DFT results

formula	space group	theory	remark	result	expt.
mercury(II) bromide	P-3m1	HSE06 hybrid DFT	-	theoretical smallest direct band-gap energy Eg,dir 2.82 eV	HgBr2 (Cmc21): band gap = 3.3 eV
MgZnO2	Pna21	HSE06 hybrid DFT	-	theoretical smallest direct band-gap energy Eg,dir 3.87 eV; density 4.26 g/cm³; decomposition energy ΔEd (compound minus competing phases) 40 meV/atom	MgZnO2 (alloy, P63mc): band gap = 4.5 eV (film)
LiLuSn	F-43m	HSE06 hybrid DFT	-	theoretical smallest direct band-gap energy Eg,dir 1.31 eV	-
MgMo2O4	Fd-3m	r²SCANh	-	theoretical smallest direct band-gap energy Eg,dir 2.49 eV; density 5.70 g/cm³; decomposition energy ΔEd (compound minus competing phases) 119 meV/atom	-
Cs4Cu2Cd5S8	C2	HSE06 hybrid DFT	-	theoretical smallest direct band-gap energy Eg,dir 3.20 eV	-
Ba3W2O9	R-3c	HSE06 hybrid DFT	-	theoretical smallest direct band-gap energy Eg,dir 5.07 eV; theoretical band gap in the presence of spin-orbit coupling 4.97 eV	-
CaBi3Ge3As5O24	P3	HSE06 hybrid DFT	-	theoretical smallest direct band-gap energy Eg,dir 4.09 eV	-
Sr3PdO4	Pbam	r2SCAN meta-GGA	-	theoretical smallest direct band-gap energy Eg,dir 1.83 eV; theoretical band gap in the presence of spin-orbit coupling 1.65 eV	-
Bi2OF4	R-3m	HSE06+D3	-	theoretical smallest direct band-gap energy Eg,dir 5.30 eV; density 7.52 g/cm³; decomposition energy ΔEd (compound minus competing phases) 113 meV/atom	-
YScTe3Se	P-1	HSE06 hybrid DFT	-	theoretical smallest direct band-gap energy Eg,dir 0.78 eV	-
K4RuF6	R-3c	HSE06 hybrid DFT	-	theoretical smallest direct band-gap energy Eg,dir 3.99 eV	-
PbSn2PoTe2	P3m1	HSE06 hybrid DFT	-	theoretical smallest direct band-gap energy Eg,dir 0.43 eV	-
NaGa3(SeO4)2F6	R-3m	HSE06 hybrid DFT	-	theoretical smallest direct band-gap energy Eg,dir 5.53 eV; density 3.74 g/cm³; decomposition energy ΔEd (compound minus competing phases) 25 meV/atom	-
Pd2S3	Pmmn	HSE06 hybrid DFT	-	theoretical smallest direct band-gap energy Eg,dir 0.94 eV	-
marcasite iron(II) disulfide	-	HSE06 hybrid DFT	-	theoretical smallest direct band-gap energy Eg,dir 2.92 eV	-
Mg2HgCdS4	P-42m	HSE06 hybrid DFT	-	theoretical smallest direct band-gap energy Eg,dir 2.54 eV	-
Na4Ca(CN2)3	Im-3m	HSE06 hybrid DFT	-	theoretical smallest direct band-gap energy Eg,dir 4.59 eV	-
TiSn3O5	P4mm	r2SCAN meta-GGA	-	theoretical smallest direct band-gap energy Eg,dir 1.70 eV	-
brucite (magnesium dihydroxide)	-	HSE06 hybrid DFT	-	theoretical smallest direct band-gap energy Eg,dir 6.45 eV	-
Tl2CaS2	R-3m	HSE06 hybrid DFT	-	theoretical smallest direct band-gap energy Eg,dir 2.25 eV	-
Ge2TeSe	R-3m	HSE06 hybrid DFT	-	theoretical smallest direct band-gap energy Eg,dir 0.52 eV; density 6.03 g/cm³; decomposition energy ΔEd (compound minus competing phases) 90 meV/atom	-
MgGeTeO6	P42nm	HSE06 hybrid DFT	-	theoretical smallest direct band-gap energy Eg,dir 3.22 eV; theoretical band gap in the presence of spin-orbit coupling 3.23 eV; density 5.78 g/cm³; decomposition energy ΔEd (compound minus competing phases) 14 meV/atom	-
LiGaCr4O8	F-43m	r²SCAN+U	-	theoretical smallest direct band-gap energy Eg,dir 2.94 eV; theoretical band gap in the presence of spin-orbit coupling 2.94 eV	-
BePd2S3	P-4m2	HSE06 hybrid DFT	-	theoretical smallest direct band-gap energy Eg,dir 1.39 eV	-
BaLaScZrO6	P21	HSE06 hybrid DFT	-	theoretical smallest direct band-gap energy Eg,dir 5.48 eV; theoretical band gap in the presence of spin-orbit coupling 5.45 eV	-
Cs2Cu2GeSe4	Ibam	HSE06 hybrid DFT	-	theoretical smallest direct band-gap energy Eg,dir 2.18 eV; density 5.12 g/cm³; decomposition energy ΔEd (compound minus competing phases) 13 meV/atom	-
InGeSbTe4	Pnma	HSE06 hybrid DFT	-	theoretical smallest direct band-gap energy Eg,dir 0.31 eV	-
CuTa3O8	Ibam	r²SCANh	-	theoretical smallest direct band-gap energy Eg,dir 2.29 eV; theoretical band gap in the presence of spin-orbit coupling 2.21 eV; density 9.18 g/cm³; decomposition energy ΔEd (compound minus competing phases) 23 meV/atom	-
rhombohedral neodymium aluminum borate	-	HSE06 hybrid DFT	4f levels left out	theoretical smallest direct band-gap energy Eg,dir 7.23 eV	-
AgCd2GaSe2S2	Cm	HSE06 hybrid DFT	-	theoretical smallest direct band-gap energy Eg,dir 0.98 eV	-
Tl2HgS2	I4/mmm	HSE06 hybrid DFT	-	theoretical smallest direct band-gap energy Eg,dir 0.82 eV	-
Cs2Te2S	P21	r²SCAN+rVV10	-	theoretical smallest direct band-gap energy Eg,dir 1.10 eV	-